At the rev-vdW-DF2 level, tetragonal Hf4Zr (space group I4/m) (on the lattice of Sc4Zr) shows a density of states within about 0.2 eV of the Fermi energy of 1.543 states/eV per atom.
According to DFT (r2SCAN), hexagonal ScAlCO (space group P63mc) (remark: without LO-TO splitting) has a highest Γ-point phonon frequency of 833 cm-1.
At the DFT (LDA) level, orthorhombic TaNb2N5 (space group Cmc21) (remark: doubtful: it includes the strain energy of another functional's geometry) shows a ΔHf of -1.17 eV/atom.
At the BEEF-vdW level, Heusler TaRu2Al (space group Fm-3m) shows a ΔHf of -0.74 eV/atom.
According to DFT (r2SCAN), Nb6TiPt (space group Pm-3) has a λe-ph of 1.074 and an electron mean free path at room temperature of 1.513 nm.
At the SCAN+rVV10 level, MgGa2Se4 (space group P-42m) shows a ΔHf of -0.85 eV/atom.
At the hybrid DFT (HSE06) level, rhombohedral LaScS2 (space group R-3m) shows a lowest optical-branch frequency at the BZ center (negative for an imaginary mode) of 106.1 cm-1.
At the hybrid DFT (HSE06) level, monoclinic Zn3Al (space group C2/m) (+2% biaxial strain in the (010) plane, other dimensions held) (remark: doubtful) shows an elastic strain energy of 6.193 meV/atom.
According to DFT (PBEsol), tetragonal HfNi2Si2 (space group I4/mmm) (at 10 GPa) has a lowest optical-branch frequency at the BZ center (negative for an imaginary mode) of 156.4 cm-1.
According to PBEsol+DMFT, orthorhombic TiGe (space group Cmcm) (on the lattice of ZrGe) has a maximum long-time d-shell magnetic moment in the paramagnetic phase of 0.174 μB, a maximum equal-time d-shell moment of 1.654 μB and a QP mass enhancement of 1.228.
According to DFT (PBEsol), orthorhombic Mg3Zn2Se2Te3 (space group Imm2) (on the lattice of Cd3Zn2Se2Te3) (remark: without LO-TO splitting) has a highest Γ-point phonon frequency of 302 cm-1.
According to DFT (LDA), delafossite copper gallium oxide (remark: doubtful: it includes the strain energy of another functional's geometry) has a ΔHf of -1.53 eV/atom.
According to HSE03, ω-Nb (space group P6/mmm) has a lowest optical-branch frequency at the BZ center (negative for an imaginary mode) of -164.3 cm-1.
According to PET-OMAD-S (machine-learned potential), In2Sn2BiSb (space group P-4m2) has a V/N of 31.6 Å³ per atom.
According to MS2, trigonal Zn6S5Te (space group P3m1) (remark: doubtful: it includes the strain energy of another functional's geometry) has a ΔHf of -0.70 eV/atom.
According to DFT (PBEsol), monoclinic Cd2Hg2ZnSe5 (space group Cm) (+1.5% biaxial strain in the (001) plane) has a calculated band gap of 0.00 eV.
At the DFT (r2SCAN) level, tetragonal CsAgCaH4 (space group I4mm) shows a calculated minimum direct band gap of 2.272 eV.
According to DFT (PBEsol), cubic Zr3Pt (space group Pm-3n) has a bulk modulus of 144 GPa.
According to r2SCAN+SOC, BaCuSn3 (space group I4mm) has a density of states within about 0.2 eV of the Fermi energy of 0.242 states/eV per atom.
According to PBEsol+D3(BJ), trigonal B5AlAs2Sb4 (space group P3m1) (remark: doubtful: it includes the strain energy of another functional's geometry) has a ΔHf of 0.34 eV/atom.
According to DFT (PBEsol), ZrNi2B2 (space group I4/mmm) has a ΔHf of -0.70 eV/atom.
According to DSH, tetragonal CdZn2S3 (space group I-4m2) (+3% biaxial strain in the (001) plane, other dimensions held) has a calculated band gap of 3.02 eV.
According to DFT (PBEsol), monoclinic K2NaRbAg2Bi2 (space group Pm) has a Voigt–Reuss–Hill shear modulus of 8.49 GPa, a VRH-averaged elastic modulus E of 22.00 GPa, a maximum zone-centre phonon frequency ω_max of the modelled cell of 173.1 cm-1, an energy of mixing ΔE_mix (reference states: K3RbAg2Bi2 and Na3RbAg2Bi2, both in space group Pm) of 2.479 meV/atom, a Poisson's ratio (Voigt–Reuss–Hill average) of 0.296 and a longitudinal acoustic velocity (polycrystalline average) of 2.406 km s⁻¹.
According to DFT (PBEsol), cubic PtAlSi (space group F-43m) (remark: doubtful: two programs disagree under PBEsol) has a ρ(300 K) of 10.2 μΩ cm.
According to DFT (PBEsol), monoclinic Y4In3GaSe2 (space group Pm) (+2.4% uniaxial strain along [010]) has a calculated band gap of 0.00 eV.
According to vdW-DF-cx, trigonal Hf2N2S (space group P-3m1) has a V/N of 14.1 Å³ per atom.
According to HSE12s, hexagonal YPt6B2 (space group P6/mmm) (on the lattice of CaPt6B2) has a calculated band gap of 0.00 eV.
At the DFT (PBEsol) level, monoclinic NaK2I3 (space group C2/m) shows a static relative permittivity of 6.1.
According to r2SCAN+D3(BJ), orthorhombic GaNbO4 (gallium niobate) (space group Cmcm) has a V/N of 12.4 Å³ per atom. In the lab, GaNbO4 (C2) shows a volume of 12.59 Å³/atom (diffraction).
According to HSEsol, wakefieldite (yttrium orthovanadate) (+1.5% uniaxial strain along [001]) has a calculated minimum direct band gap of 4.326 eV. In the lab, unstrained YVO4 (I41/amd) shows a band gap of 3.8 eV.
At the hybrid DFT (HSE06) level, IrPt (space group P4/nmm) (on the lattice of FePt) (remark: doubtful: it relaxed to a cell whose proportions differ from the given one's by over 8%; without LO-TO splitting) shows a highest Γ-point phonon frequency of 215 cm-1.
At the PET-OMat-S (machine-learned potential) level, trigonal In4P2AsSb (space group P3m1) shows a lowest optical-branch frequency at the BZ center (negative for an imaginary mode) of 28.55 cm-1, an isotropic average of the lattice thermal conductivity tensor at room temperature of 7.036 W/mK, a lattice thermal conductivity κ⊥ (normal to c) at room temperature of 7.755 W/mK, a lattice contribution to the c-axis thermal conductivity at room temperature of 5.599 W/mK and a Tr(κL)/3 at room temperature with zero isotopic mass variance of 7.051 W/mK.